First-principles data

LDA predicts that cubic BiIn4Sb3 [P-43m] (+2.4% axial strain in the [001] direction) (remark: without LO-TO splitting) has an ω_max(Γ) of 171 1/cm.
r2SCAN predicts that tetragonal CdBeSi2As4 [I-4] (uniaxial strain ∥ [001]: -2.25%, transverse dimensions constant) (remark: without LO-TO splitting) has an ω_max(Γ) of 482 1/cm.
r2SCAN gives trigonal AlB2P3 [P3m1] (remark: without LO-TO splitting) an ω_max(Γ) of 760 1/cm.
PBEsol predicts that rhombohedral ordered Si0.5Ge0.5 [R-3m] (remark: without LO-TO splitting) has an ω_max(Γ) of 481 1/cm. As measured, Si0.5Ge0.5 (diamond-type random alloy, Fd-3m) has a highest zone-centre phonon of 490 cm⁻¹ (film, 300 K, Raman scattering).